First-principles data

Crystal, Symmetry, System, Method, Remark, Result, experiment
PbSi₅N₈, Pm, -, GFN1-xTB (tight binding), doubtful, electron band mass 1.62 m₀, -
Pb₂Cr₂Te₅, P-3m1, -, r2SCAN+rVV10, -, average DOS within approximately ±0.2 eV of the Fermi level 0.240 states/eV per atom; spin polarization near EF 70.59 %; maximum local spin moment 3.376 μB, -
L10 NiCu, -, -, revPBE, -, average volume per atom 11.6 A^3/atom, -
Zr₃Ti₂NiSb₃, P6₃/mcm, -, GGA-PBE, -, formation energy per atom -0.65 eV per atom, -
PbO, -, sheet, HSE06, -, computed energy band gap 3.52 eV, -
hcp magnesium, -, -, EAM (force field), -, average volume per atom 22.8 A^3/atom, volume = 23.24 Å³/atom (diffraction)
Ca₂IrO₄, Cmce, -, r²SCAN, -, formation energy per atom -2.22 eV per atom, -
LuTaCl₈, P2, -, PW91, doubtful: it includes the strain energy of another functional's geometry, formation energy per atom -1.70 eV per atom, -
AlGaO₃, R3c, -, GGA-PBEsol, -, average volume per atom 9.1 A^3/atom, -
LiFeN, P6₃mc, -1.5% uniaxial deformation along [0001], vdW-DF-C09, without LO-TO splitting, highest-frequency Γ mode without LO–TO splitting 732 cm⁻¹, -
CrGaS2I2, -, sheet, RPBE, doubtful, conduction band minimum below the vacuum level 5.21 eV, -
SnSSe, -, sheet, vdW-DF-C09, doubtful, conduction band minimum below the vacuum level 5.23 eV, -
Mg2PbPBr3, P4/mmm, -, LDA, -, average volume per atom 25.4 A^3/atom, -
Zr₂GeSiO₈, Cmmm, -, GGA-PBE, -, electron band mass 0.43 m₀, -
TiFe, Pm-3m, -, GGA-PBE, -, average volume per atom 12.9 A^3/atom, volume = 13.18 Å³/atom (diffraction)
Ga₂Al₂AsSb₃, R3m, -, GGA-PBE, doubtful: it includes the strain energy of another functional's geometry, formation energy per atom -0.20 eV per atom, -
KTiSSe, Pmm2, -, HSE06, -, magnetization M 0.25 μB/atom, -
InGaSbAs, R3m, -, r²SCAN, -, total DOS at the Fermi energy 0.063 states/eV per atom, -
hexagonal manganese telluride, -, -1% biaxial strain parallel to (0001), LDA, -, Fermi-surface average of vF 3.463 10⁵ m/s; maximum local spin moment 4.140 μB; energy difference ΔE with respect to the unstrained lattice 1.164 meV atom⁻¹; ⟨σ∥⟩ (tension positive) -0.909 GPa, "unstrained MnTe (NiAs type, P63/mmc): ordered moment = 5 μB (for Mn)"
VSnS₄, Cmmm, 1 GPa, GGA-PBEsol, -, average DOS within approximately ±0.2 eV of the Fermi level 0.382 states/eV per atom; spin polarization near EF 62.76 %; maximum local spin moment 1.092 μB, -
Mg₃Sb₂ (magnesium antimonide), P-3m1, -, PBEsol0, "doubtful: the k-points may have missed a band edge, or a crossing of bands", computed energy band gap 1.26 eV, "band gap = 0.82 eV (α, 298 K)"
In₂Ga₂SSe₃, P3m1, -2.4% biaxial strain parallel to (0001), HSE06@PBE, -, computed energy band gap 1.72 eV, -
CuAsO₂, Immm, 4 GPa, PET-OMAD-S (machine-learned potential), -, average volume per atom 13.7 A^3/atom, -
TaNbCo4, P-6m2, -1% biaxial strain in the (0001) plane, GGA-PBEsol, -, lattice constant a 4.650 Å; c 7.714 Å; volumetric mass density 11.72 g/cm^3; avg. NN distance rNN 2.456 Å; smallest first-neighbour distance of tantalum 2.723 Å; maximum first-shell bond length around tantalum 2.874 Å, -